rutile tin dioxide (space group P42/mnm) was studied in DFT (PBEsol), where its directional harmonic mean hole mass ⟨1/mh*⟩⁻¹ equals 1.390 m_e. Within DFT (PBEsol), a neutral In interstitial in La9In3O2 (space group P-3m1) (28-atom cell) is found to have a N(E) within ~0.4 eV of EF of 0.938 states/eV per atom. Within DFT (PBEsol), the (001) facet of ZrTi3Nb3 (space group P21/m) (14.6 Å thick layer) is found to have a workfunction of 3.41 eV. Within hybrid DFT (HSE06), Al(Zn) in zinc nitride (space group Ia-3) (site fraction 1/24) is found to have a calculated largest eigenvalue gap in the neighborhood of the Fermi level of 0.873 eV and a calculated E_gap (HOMO-LUMO) of 0.000 eV. In experiments on Zn3N2 (cubic anti-bixbyite, Ia-3), the band gap is 1.15 eV (film, optical transmittance and reflectance).